Task: estimate the DFT-r2SCAN result for Zr at the Y position (Zr_{Y}) in InSc2YN4 (C2/m) (site fraction 1/4).
Answer: a-axis length 10.33 Å, lattice constant b 4.631 Å, unit-cell edge length c 9.254 Å, mean distance between the dopant and its 6 nearest neighbours 2.252 Å and relative change in volume per atom -1.466 %

Q: What does DFT-r2SCAN give for Mn substituting for Ni in Y2NiN2 (I4/mmm) (1 in 5)?
A: The a-axis length is 3.451 Å, the unit-cell edge length c is 12.15 Å, the mean distance between the dopant and its 2 nearest neighbours is 1.914 Å and the relative change in volume per atom is 1.380 %.

Q: What does DFT-r2SCAN give for Pd at the Ni position (Pd_{Ni}) in Ni3Pt3Mo (P63/m) (site fraction 1/12)?
A: The a-axis length is 7.088 Å, the unit-cell edge length c is 4.336 Å, the mean distance between the dopant and its 12 nearest neighbours is 2.690 Å and the relative change in volume per atom is 1.219 %.

Q: What does DFT-r2SCAN give for RhLa2Si3 (P6/mmm)?
A: The a-axis length is 8.293 Å and the unit-cell edge length c is 4.371 Å.

Task: estimate the DFT-PBEsol result for Ni12U2P7 (P-6).
Answer: a-axis length 8.964 Å and unit-cell edge length c 3.628 Å

Task: estimate the DFT-r2SCAN result for Cu substituting for Pd (site 1 of 7) in Mo3Pd13 (Amm2) (1 in 26).
Answer: a-axis length 7.644 Å, lattice constant b 7.882 Å, unit-cell edge length c 7.882 Å, mean distance between the dopant and its 12 nearest neighbours 2.733 Å and relative change in volume per atom -0.513 %

Task: estimate the DFT-r2SCAN result for Si at the In position (Si_{In}) (site 2 of 2) in AlIn4Sb5 (F222) (site fraction 1/12).
Answer: a-axis length 6.470 Å, lattice constant b 6.468 Å, unit-cell edge length c 32.22 Å, mean distance between the dopant and its 4 nearest neighbours 2.656 Å and relative change in volume per atom -0.761 %

Task: estimate the DFT-PBEsol result for As at the N position (As_{N}) (site 1 of 2) in Ba2CN2BrI (Cm) (site fraction 1/8).
Answer: a-axis length 10.39 Å, lattice constant b 4.794 Å, unit-cell edge length c 8.214 Å, d_avg (doped site to nearest atom) 1.782 Å and relative change in volume per atom 4.881 %

Task: estimate the r²SCAN+D3(BJ) result for Ti at the Hf position (Ti_{Hf}) (10-fold site) in Hf3Te2 (I4/mmm) (with 16.7% titanium).
Answer: a-axis length 3.665 Å, unit-cell edge length c 18.00 Å, mean distance between the dopant and its 10 nearest neighbours 3.049 Å and relative change in volume per atom -2.067 %

Task: estimate the r²SCAN+D3(BJ) result for Cl at the Se position (Cl_{Se}) (site 5 of 7) in Ta2Hf2Se7Te (Pm) (site fraction 1/14).
Answer: a-axis length 6.274 Å, lattice constant b 3.626 Å, unit-cell edge length c 12.72 Å, mean distance between the dopant and its 3 nearest neighbours 2.617 Å and relative change in volume per atom -0.666 %

Task: estimate the DFT-r2SCAN result for VFeRh14 (P4/mmm).
Answer: a-axis length 5.369 Å and unit-cell edge length c 7.547 Å

Q: What does DFT-r2SCAN give for Hg at the In position (Hg_{In}) (site 1 of 2) in In5Ti2 (P4/mbm) (site fraction 1/20)?
A: The a-axis length is 10.04 Å, the unit-cell edge length c is 2.982 Å, the mean distance between the dopant and its 10 nearest neighbours is 2.971 Å and the relative change in volume per atom is -0.110 %.

Task: estimate the rVV10 result for PdSeO3 (C2/m) (remark: doubtful).
Answer: a-axis length 7.436 Å and unit-cell edge length c 6.913 Å
In the lab, it shows a = 6.788, b = 7.03, c = 7.008 Å (single crystal, single-crystal X-ray diffraction, on the paper's own axes).

Task: estimate the DFT-r2SCAN result for Ni at the Co position (Ni_{Co}) (6-fold site) in Al5Co2 (P63/mmc) (site fraction 1/8).
Answer: a-axis length 7.628 Å, unit-cell edge length c 7.501 Å, mean distance between the dopant and its 6 nearest neighbours 2.339 Å and relative change in volume per atom 0.131 %

Q: What does DFT-r2SCAN give for AgKSe (P4/nmm)?
A: The a-axis length is 4.508 Å and the unit-cell edge length c is 7.693 Å.
Experiment gives AgKSe (P4/nmm) a = 4.52, c = 7.59 Å (PbFCl type, X-ray diffraction).

Task: estimate the DFT-HSE06 result for wurtzite MgTe.
Answer: a-axis length 4.577 Å and unit-cell edge length c 7.446 Å
Experiment gives it a = 4.54, c = 7.395 Å.